According to LDA, lanarkite-type MoO5Pb2 (uniaxially strained by -1% along [010]) has a hole conductivity effective mass (directional harmonic mean) of 1.792 m_e, an E_strain of 0.281 meV per atom and a uniaxial stress (tension positive) of -0.530 GPa. According to r²SCAN+D3(BJ), ScInSe3 (space group P3m1) (remark: doubtful) has a hole conductivity effective mass (directional harmonic mean) of 0.854 m_e. At the PBEsol level, AsBr6Cs2Rb (space group Fm-3m) (+1.5% equibiaxial strain in (001)) shows a hole conductivity effective mass (directional harmonic mean) of 1.071 m_e, an E_strain of 1.921 meV per atom and a mean in-plane normal stress in the tension-positive convention of 0.547 GPa. According to GLLB-SC, monoclinic HfO2 (space group P21/c) (at 7.5 GPa) has a hole conductivity effective mass (directional harmonic mean) of 1.595 m_e. According to PBEsol, BrCa2P (space group P-6m2) (remark: doubtful) has a hole conductivity effective mass (directional harmonic mean) of 0.877 m_e. According to PBE, SSeTe2Zn4 (space group Pm) (at 1.5 GPa) (remark: doubtful) has a hole conductivity effective mass (directional harmonic mean) of 0.416 m_e. According to r²SCAN, Ge2N2O (space group Cmc21) (uniaxially strained by -1% along [001]) has a hole conductivity effective mass (directional harmonic mean) of 1.525 m_e, an E_strain of 1.112 meV per atom and a uniaxial stress (tension positive) of -2.426 GPa. According to PBE, Mg2PBr (space group P3m1) (remark: doubtful) has a hole conductivity effective mass (directional harmonic mean) of 0.400 m_e. According to RPBE, CdZn3Te4 (space group Cm) (-2.25% biaxial strain in the (001) plane) has a hole conductivity effective mass (directional harmonic mean) of 0.195 m_e, an E_strain of 6.732 meV per atom and a mean in-plane normal stress in the tension-positive convention of -1.467 GPa. According to PBE, O2Ti-II (space group Pbcn) (+0.75% equibiaxial strain in (100)) has a hole conductivity effective mass (directional harmonic mean) of 1.157 m_e, an E_strain of 0.935 meV per atom and a mean in-plane normal stress in the tension-positive convention of 2.151 GPa. Experiment gives unstrained O2Ti (anatase, I41/amd) a hole mass of 0.8 m_e (298 K). According to PBE, Ge2InSbSe5 (space group P3m1) has a hole conductivity effective mass (directional harmonic mean) of 0.438 m_e. At the PBE level, AuCsSe (space group Cmcm) shows a hole conductivity effective mass (directional harmonic mean) of 0.856 m_e. According to PBEsol, 2H-AlCuO2 (space group P63/mmc) (remark: doubtful) has a hole conductivity effective mass (directional harmonic mean) of 4.431 m_e. Experiment gives AlCuO2 (delafossite 3R, R-3m) a hole mass of 0.6 m_e (single crystal, in the basal plane, 300 K, ARPES). According to rev-vdW-DF2, NaCl-type SeSr has a hole conductivity effective mass (directional harmonic mean) of 0.401 m_e. According to PBEsol, Ge6Hf2Ni3Pt3Zr4 (space group P-4m2) (shear strain of +0.75% between the [100] and [001] directions) has a hole conductivity effective mass (directional harmonic mean) of 0.504 m_e, an E_strain of 0.259 meV per atom and a shear stress σ_s of 0.622 GPa. At the PBE level, GeO8SiSn2 (space group Pm) (+1% equibiaxial strain in (001)) shows a hole conductivity effective mass (directional harmonic mean) of 1.582 m_e, an E_strain of 1.778 meV per atom and a mean in-plane normal stress in the tension-positive convention of 2.916 GPa. According to RPBE, BrRb (space group Fm-3m) (constrained to the RbI lattice) has a hole conductivity effective mass (directional harmonic mean) of 2.645 m_e. At the PBEsol level, a 2D form of Bi2S3 (+6% uniaxial strain along the shortest lattice vector, other dimensions fixed) (remark: doubtful) shows a hole conductivity effective mass (directional harmonic mean) of 0.788 m_e. At the PBE level, greenockite (CdS) (shear strain of +2.25% between the [11-20] and [0001] directions) shows a hole conductivity effective mass (directional harmonic mean) of 0.346 m_e, an E_strain of 0.609 meV per atom and a shear stress σ_s of 0.336 GPa. When unstrained CdS (wurtzite, P63mc) is measured, the hole mass is 0.8 m_e. At the PBEsol level, AlBiLa2O6 (space group Fm-3m) (remark: doubtful) shows a hole conductivity effective mass (directional harmonic mean) of 1.406 m_e. At the r²SCAN+rVV10 level, Hf2S10SnZr2 (space group P-3m1) (+1.5% equibiaxial strain in (0001)) shows a hole conductivity effective mass (directional harmonic mean) of 0.680 m_e. At the PBE level, Al2As5Ga2In (space group Cm) (uniaxially strained by -1% along [010]) shows a hole conductivity effective mass (directional harmonic mean) of 0.102 m_e, an E_strain of 0.783 meV per atom and a uniaxial stress (tension positive) of -0.977 GPa. According to r²SCAN, LaOS (space group Cmce) (remark: doubtful) has a hole conductivity effective mass (directional harmonic mean) of 0.914 m_e. At the GLLB-SC level, ordered In0.25Ga0.75Se (space group Cm) (+0.8% equibiaxial strain in (100)) shows a hole conductivity effective mass (directional harmonic mean) of 0.269 m_e. According to PBE, a sheet of B2PN (+1.6% uniaxial strain along a shortest lattice vector) has a hole conductivity effective mass (directional harmonic mean) of 0.317 m_e, an E_strain of 4.366 meV per atom and a uniaxial stress (tension positive) of 2.529 N/m. According to PBE, ordered Ge0.5Si0.5O2 (space group Imm2) (at 7.5 GPa) (remark: doubtful) has a hole conductivity effective mass (directional harmonic mean) of 1.978 m_e. According to r²SCAN, Bi2LiNaO6 (space group R3) (remark: doubtful) has a hole conductivity effective mass (directional harmonic mean) of 6.223 m_e. At the PBE+D3(BJ) level, MgGeO3 (space group P4mm) (remark: doubtful) shows a hole conductivity effective mass (directional harmonic mean) of 1.181 m_e. At the PBE level, paraelectric LiNbO3 (space group R-3c) shows a hole conductivity effective mass (directional harmonic mean) of 1.830 m_e. According to PBEsol, a 2D form of GeSe6Sn2 (in-plane strain: +6%, biaxial) has a hole conductivity effective mass (directional harmonic mean) of 0.392 m_e, an E_strain of 66.58 meV per atom and a mean normal membrane stress (tension positive) of 3.846 N/m. At the rev-vdW-DF2 level, Ge2IN (space group Pmn21) shows a hole conductivity effective mass (directional harmonic mean) of 0.381 m_e. According to LAK, ordered ZnS0.5Se0.5 (space group P3m1) has a hole conductivity effective mass (directional harmonic mean) of 0.450 m_e.